First-principles data

Within PBE, La₃O₁₀Os₂ [C2/m] is found to have a V/N of 13.4 Å^3/atom. Experimentally, it has a volume of 13.17 Å³/atom (diffraction).
La₆Si₃Te₁₄ [P3] was studied in r²SCAN+rVV10, where its V/N equals 32.5 Å^3/atom.
Within HSEsol, Cs₂P₄SnZn₃ [Cm] is found to have a V/N of 24.6 Å^3/atom.
CaO₅V₂ [Pmmn] was studied in r2SCAN, where its V/N equals 12.4 Å^3/atom.
Cl₃CsMn [R-3m] was studied in r²SCAN+rVV10, where its V/N equals 27.0 Å^3/atom. When Cl3CsMn (R-3m) is measured, the volume is 27.94 Å³/atom (diffraction).
Cr₂O₃ [R-3c] was studied in r²SCAN+U, where its V/N equals 9.7 Å^3/atom. When it is measured, the volume is 9.64 Å³/atom (298 K, diffraction).
Br₆HoLi₃ [C2/m] was studied in r²SCAN+rVV10, where its V/N equals 25.3 Å^3/atom.
Li2Mn2Hg13O3 [P-1] was studied in r2SCAN, where its V/N equals 20.3 Å^3/atom.
CrLi₂NbO₄ [P6₃/mmc] was studied in r2SCAN, where its V/N equals 9.1 Å^3/atom.
BaCs₂F₆Sn [R3] was studied in r2SCAN, where its V/N equals 22.4 Å^3/atom.
Within PBE, Li3Ge [P-6m2] is found to have a V/N of 15.5 Å^3/atom.
Within r2SCAN, CsFeOSe [C2/m] is found to have a V/N of 27.8 Å^3/atom.
AlB2-type B₂V [P6/mmm] (spin polarisation off) was studied in r2SCAN, where its V/N equals 7.8 Å^3/atom. Experiment gives B2V (P6/mmm) a volume of 7.82 Å³/atom (diffraction).
Within PBE, Nb2RuB2 [P4/mnc] is found to have a V/N of 11.9 Å^3/atom.
MnO [P3] was studied in r²SCAN+U, where its V/N equals 13.5 Å^3/atom. As measured, MnO (Fm-3m) has a volume of 10.98 Å³/atom (diffraction).
CrF₃ [Imma] was studied in r²SCAN+U, where its V/N equals 12.5 Å^3/atom.